First-principles data

Ag₄Al₅Cu (space group P6̄m2) (+1.12% [112̄0]/[0001] shear strain) was studied in PBEsol, where its D(E) averaged from about 0.2 eV below to about 0.2 eV above E_F equals 0.259 states/eV per atom, its E_strain equals 0.259 meV per atom and its shear stress τ equals 0.469 GPa.
monoclinic InSe (space group C2/m) was studied in PET-OMAD-S+D3(BJ) (machine-learned potential), where its lowest zone-center optical phonon frequency (negative if imaginary) equals 43.52 cm-1.
Within PBE, La₂LuO₆Y (space group P3m1) (under biaxial strain of -2% in the (0001) plane) (remark: doubtful) is found to have a harmonic average of the effective mass of holes over crystal directions of 1.693 m_0.
Within PBEsol, Ge₃N₈Sn₃ (space group R3) (under biaxial strain of -1.6% in the (0001) plane) is found to have an E_strain of 5.490 meV per atom and an average in-plane stress (tensile positive) of -3.963 GPa.
GeSi₅ (space group P2/m) was studied in HSE06, where its computed band gap equals 1.1 eV.
CHfMoN (space group P3m1) was studied in PBEsol, where its D(E) averaged from about 0.2 eV below to about 0.2 eV above E_F equals 0.748 states/eV per atom and its ⟨v_F⟩ equals 3.082 10⁵ m/s.
L12 FeNi₃ was studied in PBEsol, where its bulk modulus equals 223 GPa.
CdI2-type vanadous chloride was studied in PBEsol (remark: not the ground state), where its largest local spin magnetic moment μ_spin equals 2.611 μB.
Within PBEsol, CrN₃NbV (space group P6̄2c) (remark: doubtful: it includes the strain energy of another functional's geometry) is found to have a relative energy E_rel (reference: P6̄ ordering) of 0.392 meV per atom.
A7 elemental antimony was studied in PET-OMat-S (machine-learned potential), where its average volume per atom equals 32 Å^3/atom. In experiments on Sb (R-3m), the volume is 30.14 Å³/atom (diffraction).
CGe₂O₆ (space group C222) (2.5 GPa) was studied in HSE06@PBE, where its computed minimum direct energy gap equals 5.333 eV.
Ge₂STe (space group Pm) (under biaxial strain of +2% in the (001) plane) was studied in PBEsol, where its E_strain equals 5.798 meV per atom and its average in-plane stress (tensile positive) equals 1.932 GPa.
Within SevenNet-0 (machine-learned potential), B2 CuTi (space group Pm3̄m) is found to have a formation energy per atom of -0.1 eV atom⁻¹. When CuTi (P4/nmm) is measured, the formation enthalpy is -22.25 kJ/mol (calorimetry).
Within HSE06@PBE, Ge₂Si (space group P3m1) (-1.5% [112̄0] uniaxial strain) is found to have a computed band gap of 0.8 eV.
B2 AlPt (space group Pm3̄m) was studied in PBE, where its average volume per atom equals 15 Å^3/atom.
Within PBEsol, an ultrathin sheet of Au₂FeS₄Si is found to have a largest local spin magnetic moment μ_spin of 3.118 μB.
Within PBE, Na2TaNbO6 (space group R3) (+2% biaxial strain in the (0001) plane, other dimensions held) is found to have an E_strain of 7.418 meV per atom and an average in-plane stress (tensile positive) of 4.772 GPa.
La₂MnO₆V (space group P4/mmm) was studied in PBE, where its crystal density equals 6.708 g/cm3, its average nearest-neighbor distance ⟨d_NN⟩ equals 2.102 Å, its lattice parameter a equals 3.880 Å, its cell parameter along the c axis equals 7.887 Å and its average nearest-neighbor distance at the 6-coordinate Mn site equals 1.947 Å.
Within LDA, CoFe₆Mn (space group P4/mmm) (ordered P4/mmm structure with 0% unlike-atom pairs) is found to have a magnetic moment of 2.0 Bohr magnetons per atom.
Within PBEsol, AgIn (space group P6̄m2) (+2% biaxial strain in (112̄0), no Poisson relaxation) is found to have a D(E) averaged from about 0.2 eV below to about 0.2 eV above E_F of 0.297 states/eV per atom, a ⟨v_F⟩ of 11.22 10⁵ m/s and an average in-plane stress (tensile positive) of 2.884 GPa.
Within PBEsol, Si3C2Ge (space group Imm2) (-1.5% biaxial strain in the (001) plane) is found to have a longest Ge bond length in the first coordination shell of 2.375 Å and an out-of-plane strain normal to (001) of 1.136 %.
Ge13C3 (space group Cm) was studied in PBEsol, where its crystal density equals 5.548 g/cm3, its average nearest-neighbor distance ⟨d_NN⟩ equals 2.171 Å, its lattice parameter a equals 12.17 Å, its b-axis length equals 7.378 Å, its cell parameter along the c axis equals 8.914 Å and its β (conventional cell) equals 132.8 °.
Within PBE, As₂GaTl (space group P4/mmm) is found to have a formation energy per atom of 0.1 eV atom⁻¹.
Within PBE, CsCl-type CsI (space group Pm-3m) is found to have an average volume per atom of 51 Å^3/atom. As measured, CsI (Pm-3m) has a volume of 47.62 Å³/atom (diffraction).
Within PBE, La₂PbS₄ (space group I4̄2d) is found to have a CBM effective mass of 0.57 m_0.
CdZnS2 (space group P-4m2) (+1.5% biaxial strain in the (001) plane) was studied in PBEsol, where its average volume per atom equals 22 Å^3/atom.
O₈Si₂TiZr (space group P321) (ordered P321 structure with 100% unlike-atom pairs) was studied in PBE, where its formation energy per atom equals -2.9 eV atom⁻¹.
Within PBEsol, RbO (space group P-62m) (remark: without LO-TO splitting) is found to have a highest phonon wavenumber at q = 0 (without LO–TO splitting) of 857 cm-1. Measurements on RbO (Immm) find a highest zone-centre phonon of 782 cm⁻¹ (powder, Raman).
Within PBE, GeI₃Na (space group P2₁/m) is found to have a CBM effective mass of 0.45 m_0.
dipotassium trisulfide (K₂S₃) (space group Cmc2₁) (under biaxial strain of -3% in the (001) plane) was studied in PBEsol (remark: without LO-TO splitting), where its highest phonon wavenumber at q = 0 (without LO–TO splitting) equals 452 cm-1.
Within LAK, 2H-InCuO2 (space group P63/mmc) (at 3 GPa) is found to have an average volume per atom of 14 Å^3/atom. When InCuO2 (R-3m) at ambient pressure is measured, the volume is 13.60 Å³/atom (diffraction).
MgZnO2 (space group R-3m) was studied in mBJ, where its computed minimum direct energy gap equals 4.833 eV. In the lab, MgZnO2 (alloy, P63mc) shows a band gap of 4.5 eV (film).